- rhombohedral C7 Nb3 Ta1 Ti3 [R3m], Cl_C defect (site 5 of 7), 3.57% Cl doping: r2SCAN lattice constant a 3.142 Å, lattice constant c 53.87 Å, mean distance from the doped site to its 6 nearest neighbours 2.451 Å, change in volume per atom 1.764 %
- A15 trichromium silicide, Nb_Cr defect, 1 out of 24: r2SCAN lattice constant a 4.510 Å, mean distance from the doped site to its 14 nearest neighbours 2.662 Å, change in volume per atom 2.045 %
- tetragonal dizirconium silicide [I4/mcm]: r2SCAN lattice constant a 6.629 Å, lattice constant c 5.298 Å [observed: a = 6.581, c = 5.372 Å (diffraction)]
- rhombohedral Ge1 Ni3 Pd1 Si3 [R3]: r2SCAN lattice constant a 6.454 Å, lattice constant c 8.208 Å
- cubic Cu4 Pd1 U1 [F-43m]: r2SCAN lattice constant a 6.975 Å
- trigonal Ag4 Cu5 [P3m1], Mg_Ag defect (site 2 of 4), 3.57% Mg doping: r2SCAN lattice constant a 2.749 Å, lattice constant c 19.57 Å, mean distance from the doped site to its 12 nearest neighbours 2.846 Å, change in volume per atom -0.022 %
- cubic elemental manganese [I-43m], Co_Mn defect (site 1 of 4), 1 out of 29: PBEsol lattice constant a 8.477 Å, mean distance from the doped site to its 16 nearest neighbours 2.630 Å, change in volume per atom -0.332 %
- triclinic Al1 As3 In4 Sb2 [P1], Pb_In defect (site 2 of 4), 1 out of 12: r2SCAN lattice constant a 4.374 Å, lattice constant b 6.196 Å, lattice constant c 11.76 Å, mean distance from the doped site to its 4 nearest neighbours 2.888 Å, change in volume per atom 1.392 %
- trigonal Si1 Ti1 Zr1 [P31m]: r2SCAN lattice constant a 7.029 Å, lattice constant c 3.703 Å
- hexagonal Al5 W1 [P6322]: r2SCAN lattice constant a 4.867 Å, lattice constant c 8.836 Å
- MoIrAl, (001) film, about 11 Å thick ({10-10} on the underlying hexagonal axes): PBEsol lattice constant a 4.575 Å, lattice constant b 5.094 Å, mean distance to the nearest neighbour 2.446 Å, height between the outermost atoms 10.18 Å
- cubic K2 P1 Rb1 [Fm-3m]: HSE06 lattice constant a 8.032 Å, density 2.495 g/cm³, mean distance to the nearest neighbour 3.478 Å, shortest distance between two atoms 3.478 Å
- orthorhombic Ge11 Sn1 [C222]: r2SCAN lattice constant a 5.753 Å, lattice constant b 17.25 Å, lattice constant c 5.754 Å
- orthorhombic As1 Cs1 Na2 [Pmmn]: r2SCAN lattice constant a 5.095 Å, lattice constant b 7.123 Å, lattice constant c 7.489 Å
- Cu2HgSnTe4 [I-42m]: PBEsol (remark: doubtful: the k-mesh, or the interpolation on it, may be too coarse) lattice constant a 6.241 Å, lattice constant c 12.16 Å [observed: a = 6.191, c = 12.263 Å (stannite, 300 K)]
- VSnSe4 [P-1]: r²SCAN+rVV10 lattice constant a 3.616 Å, lattice constant b 6.600 Å, lattice constant c 7.018 Å, density 5.749 g/cm³, mean distance to the nearest neighbour 2.568 Å, mean distance from V to its 6 nearest neighbours 2.547 Å